{"formula": "Rb2LiCrCl6", "sg": "P-3m1", "xc": "r2SCAN+U+rVV10", "net magnetization [μ_B/atom]": 0.00}
{"formula": "GaMn", "sg": "C2/m, No. 12", "xc": "r2SCAN meta-GGA", "net magnetization [μ_B/atom]": 0.00}
{"formula": "Ba2MoO6Zr", "sg": "I4/mmm, No. 139", "xc": "r2SCAN+U", "net magnetization [μ_B/atom]": 0.00}
{"formula": "low-temperature 4H-strontium manganite", "xc": "r2SCAN+U", "net magnetization [μ_B/atom]": 0.00}
{"formula": "IrRh4V5", "sg": "P4/mmm, No. 123", "xc": "r2SCAN meta-GGA", "net magnetization [μ_B/atom]": 0.00}
{"formula": "GaMnTi", "sg": "P63/mmc, No. 194", "xc": "r2SCAN meta-GGA", "net magnetization [μ_B/atom]": 0.70}
{"formula": "double perovskite YNMO", "xc": "r2SCAN+U", "net magnetization [μ_B/atom]": 0.50, "experimental value": "saturation moment per atom = 0.485 μB (polycrystal, magnetisation at 5 K and 5 T)"}
{"formula": "SnIrO4", "sg": "Cmmm", "xc": "r2SCAN meta-GGA", "net magnetization [μ_B/atom]": 0.00}
{"formula": "NpO6Ti2", "sg": "C2/m, No. 12", "xc": "r2SCAN meta-GGA", "net magnetization [μ_B/atom]": 0.00}
{"formula": "Co6Ge6Yb", "sg": "P6/mmm, No. 191", "xc": "r2SCAN meta-GGA", "net magnetization [μ_B/atom]": 0.00}
{"formula": "MoTa2Ti", "sg": "P4/mmm, No. 123", "xc": "r2SCAN meta-GGA", "net magnetization [μ_B/atom]": 0.00}
{"formula": "NaCa3PtO6", "sg": "R-3c", "xc": "r2SCAN meta-GGA", "net magnetization [μ_B/atom]": 0.09}
{"formula": "F12K4Mn3", "sg": "I41/amd, No. 141", "xc": "r2SCAN+U", "net magnetization [μ_B/atom]": 0.00}
{"formula": "CoCuPt2", "sg": "Cmmm, No. 65", "xc": "r2SCAN meta-GGA", "net magnetization [μ_B/atom]": 0.00}
{"formula": "HfNSc", "sg": "P3m1, No. 156", "xc": "r2SCAN meta-GGA", "net magnetization [μ_B/atom]": 0.11}
{"formula": "Fr2I5V", "sg": "Fmm2, No. 42", "xc": "r2SCAN+U+rVV10", "net magnetization [μ_B/atom]": 0.00}